Simulation summary

Within PET-OMat-S (machine-learned potential), Pb_Bi in hexagonal BiNiLa (P6_3/mmc, hexagonal) (1 of 12 replaced) is found to have a ΔE_sub of 0.63 eV.
the rhombohedral ReCsCl6 (11-20) surface (R-3, rhombohedral) (4.7 Å thick layer) was studied in DFT-LDA (remark: doubtful: it includes the strain energy of another functional's geometry), where its E_surf equals 0.15 J/m^2.
tetragonal Ir2FeTi3 (P4/mmm, tetragonal) was studied in PBEsol+DMFT, where its largest paramagnetic-state d-shell local moment at long times equals 0.268 Bohr magnetons, its largest instantaneous d-electron local moment equals 1.711 Bohr magnetons and its quasiparticle mass renormalisation equals 1.191.
the orthorhombic CoPSe (001) surface (Pbca, orthorhombic) (16.6 Å thick layer) was studied in WC, where its VBM depth below vacuum equals 4.81 eV.
Within DFT (r2SCAN), U2Fe2Sn (P4/mbm) is found to have a volume per atom of 17.4 A^3/atom. Experimentally, U2Fe2Sn (P4/mbm) has a volume of 18.34 Å³/atom (diffraction).
V_Sr^× in tetragonal Al6AgSr (P4/mmm, tetragonal) (32 atoms per supercell) was studied in rSCAN, where its electronic density of states near the Fermi level (within about 0.4 eV) equals 0.272 states/eV per atom.
Within r2SCANh, O_S in β-HgS (F-43m, cubic) (6.25% O doping) is found to have a calculated electronic gap between occupied and empty levels of 0.181 eV.
The (100) surface of K2CdSnS4 (I-42m) (15.4 Å film) was studied in DFT (r2SCAN), where its electron affinity χ equals 3.53 eV.